First-principles data

Q: What does optB86b-vdW give for Hf3NiRh2 (P4/mmm)?
A: The V/N is 16.6 Å3/atom.

As measured, RbGeCl3 (P21/m) has a volume of 30.86 Å³/atom (diffraction).
Task: estimate the DFT-r2SCAN result for RbGeCl$_{3}$ (R-3) (remark: doubtful: two programs disagree under PBEsol).
Answer: V/N 37.0 Å3/atom

Task: estimate the PET-OMat-S (machine-learned potential) result for TiTaNiCu2 (P4/nmm) (-2.4% biaxial strain in the (110) plane).
Answer: V/N 13.5 Å3/atom

Task: estimate the EAM (force field) result for PtCoAl (P-62m).
Answer: V/N 14.0 Å3/atom